First-principles data

When MgAl2S4 (Pnma) is measured, the volume is 19.10 Å³/atom (diffraction).
Task: estimate the r2SCAN+rVV10 result for MgAl₂S₄ (magnesium thioaluminate) (Pmmn) (spin-unpolarized).
Answer: average volume per atom 18.5 Å3/atom

Q: What does r2SCAN+rVV10 give for half-Heusler LiMgSb?
A: The average volume per atom is 24.1 Å3/atom.

Task: estimate the r2SCAN result for TcAu2Tl5 (P321).
Answer: average volume per atom 26.1 Å3/atom

Q: What does r2SCAN+U give for Li8Mn3Ge4O15 (Cm)?
A: The average volume per atom is 11.2 Å3/atom.

Q: What does r2SCAN+U give for Sr₃MnO₅ (P2₁/m)?
A: The average volume per atom is 14.2 Å3/atom.

Q: What does r2SCAN give for Sr2CoPd2Si (C2/m)?
A: The average volume per atom is 19.5 Å3/atom.

Task: estimate the r2SCAN+U result for Mg₂ZrV₂O₆ (Pnma).
Answer: average volume per atom 10.8 Å3/atom

Task: estimate the r2SCAN result for CaPdInGe₂ (P4/nmm) (spin-unpolarized).
Answer: average volume per atom 21.4 Å3/atom

Q: What does r2SCAN+rVV10 give for La₂PNSe₄ (Cmme)?
A: The average volume per atom is 23.4 Å3/atom.

Task: estimate the r2SCAN+rVV10 result for TiTaBi₂ (Cm).
Answer: average volume per atom 22.5 Å3/atom

Q: What does r2SCAN+U give for Cs₂FeO₄ (cesium ferrate) (Pnma)?
A: The average volume per atom is 21.0 Å3/atom.

Q: What does r2SCAN give for Rb₂RuO₄ (rubidium ruthenate) (Pnma)?
A: The average volume per atom is 19.9 Å3/atom.

Task: estimate the r2SCAN+U+rVV10 result for Cr₃Si₄O₁₂ (P1̄).
Answer: average volume per atom 11.7 Å3/atom

Q: What does r2SCAN give for NaFe6P4 (P-6m2)?
A: The average volume per atom is 12.4 Å3/atom.

Q: What does r2SCAN+rVV10 give for GaAlS₃ (P3̄m1) (spin-unpolarized)?
A: The average volume per atom is 18.4 Å3/atom.

Q: What does r2SCAN give for PrZn3WN5 (Pna21)?
A: The average volume per atom is 14.2 Å3/atom.